Computed values

antifluorite Rb2O [Fm-3m] / r2SCAN meta-GGA / volume 25.7 Å³/atom; vs experiment: volume 25.52 Å³/atom (diffraction)
Sr2RhAl [R3m, rhombohedral] / r2SCAN meta-GGA / volume 33.2 Å³/atom
RaSrSeTe [R3m, rhombohedral] / SCAN+rVV10 / hole eff. mass (directional harmonic avg.) 0.481 m_0
ordered Hf0.5Zr0.5TiAs [I4mm, tetragonal], at 5 GPa / HSE06 hybrid DFT / DOS within ~0.2 eV of EF 0.348 states/eV per atom
ordered Hf0.25Zr0.5Ti0.25N [Pmmm, orthorhombic] / SevenNet-0 (machine-learned potential) (remark: without LO-TO splitting) / highest Γ-point phonon frequency 532 cm^-1
B7P2As3Sb2 [R3m, rhombohedral] / DFT (PBEsol) / shear modulus (VRH average) 117.0 GPa / VRH Young's modulus 271.7 GPa / elastic constant C11 298.2 GPa / elastic constant C12 54.88 GPa / elastic constant C13 41.63 GPa
AlBAs2 [P-4m2, tetragonal], on the lattice of AlBP2 / DFT-LDA (remark: doubtful: the gap is so narrow that the bands may be crossed or inverted) / theoretical band-gap energy 0.11 eV
TaAsSe [Pbcm] / r2SCAN meta-GGA / Debye temperature (elastic) 308.5 K